Simulation summary

PBEsol run on tetragonal TaTiGe (space group I4/mmm) finished: heat of formation = -0.52 eV per atom
r2SCAN+D3(BJ)-ATM run on monoclinic GaIn2P3 (space group P2_1), substitutional Al on the Ga site, 1 out of 4 finished: ΔE_sub = -0.48 eV
vdW-DF run on triclinic RuLaBa2O6 (space group P-1) (remark: not the ground state) finished: highest spin magnetic moment among all atomic sites = 1.895 Bohr magnetons; vs experiment: ordered moment 1.96 μB (powder, for Ru, neutron diffraction)
r2SCAN run on Ga2Mg, (0001)-oriented film, ≈10 Å thick, Ga → Al substitution at the outermost Ga sites (remark: doubtful) finished: D(E) averaged from about 0.2 eV below to about 0.2 eV above EF = 0.419 states/eV per atom
BEEF-vdW run on monoclinic NbYO4, substitutional Ni on the Nb site, 1 out of 4 finished: total magnetization of the cell = 0.998 Bohr magnetons, highest spin magnetic moment among all atomic sites = 0.297 Bohr magnetons
BEEF-vdW run on tetragonal Cu2BeCl4 (space group I-42m), neutral Cu self-interstitial, 35-site supercell, all Δμ = 0 relative to the elemental phases (remark: doubtful: it includes the strain energy of another functional's geometry) finished: E_f = 2.81 eV
r2SCAN run on wolframite-type WMgO4 (space group P2/c), substitutional S on the O site (next to 1 W), 1 out of 16 finished: ΔE_sub = 4.53 eV
PBEsol run on Mg3IrZn8 (space group P3m1), neutral Zn-on-Mg antisite (next to 1 Ir, 3 Mg and 12 Zn), 36-atom cell finished: D(E) averaged from about 0.4 eV below to about 0.4 eV above EF = 0.272 states/eV per atom
PBEsol run on MgRh4Zn2Ge (space group P4/mmm), Au substituting for Zn (site 2 of 2), 1 in 8 finished: ΔE_sub = 1.18 eV
LDA run on cubic InTi3 (space group Pm-3n) finished: D(E) averaged from about 0.4 eV below to about 0.4 eV above EF = 1.454 states/eV per atom
r2SCAN+rVV10 run on tetragonal Sn2CdSe3 (space group I4/mmm) finished: D(E) averaged from about 0.4 eV below to about 0.4 eV above EF = 0.101 states/eV per atom
HSE03 run on TaCu (space group P4/nmm), (001) surface, 15.1 Å film finished: calculated band gap Eg = 0.00 eV
r2SCAN run on monoclinic Al3Zn (space group C2/m), (010) slab, 8.4 Å thick film finished: D(E) averaged from about 0.2 eV below to about 0.2 eV above EF = 0.382 states/eV per atom
PBEsol run on Heusler NbCo2Al (space group Fm-3m), Ni substituting for Co, 1 in 16 finished: cell length a = 5.896 Å, average nearest-neighbor distance at the 8-coordinate dopant site = 2.554 Å, ΔV/V (per-atom volumes) = 0.059 %
HSE06+D3 run on trigonal ScSiTe3 (space group P-31m), two-dimensional (2D) nanosheet, thickness of 2 layers finished: calculated band gap Eg = 1.28 eV
rev-vdW-DF2 run on rhombohedral RhSb3Se8 (space group R-3m) finished: D(E) averaged from about 0.4 eV below to about 0.4 eV above EF = 0.411 states/eV per atom
r2SCAN run on rhombohedral Ga2InB2As5 (space group R3m) finished: cell length a = 3.824 Å, unit-cell edge length c = 47.75 Å
r2SCAN run on triclinic Zr2Hf2C3 (space group P-1), (001) slab, 16.8 Å thick film finished: D(E) averaged from about 0.2 eV below to about 0.2 eV above EF = 0.503 states/eV per atom
HSE06 run on trigonal V2BaF6 (space group P-31m) (remark: not the ground state) finished: heat of formation = -3.50 eV per atom
PBEsol run on cubic BiAgCaSr (space group F-43m), neutral antisite Ag on the Ca sublattice, 32-atom supercell finished: calculated highest occupied to lowest unoccupied eigenvalue gap = 0.000 eV
TM run on Pt2Ni12Si7 (space group P-6) finished: D(E) averaged from about 0.4 eV below to about 0.4 eV above EF = 0.437 states/eV per atom
PBEsol run on Ba3Sr2CaO6 (space group C2) finished: heat of formation = -2.73 eV per atom
r2SCAN run on tetragonal PdTa8 (space group I4/mmm) finished: volume = 17.6 A^3/atom
r2SCAN run on NaAg2SbBr6 (space group R3) finished: cell length a = 7.238 Å, unit-cell edge length c = 19.67 Å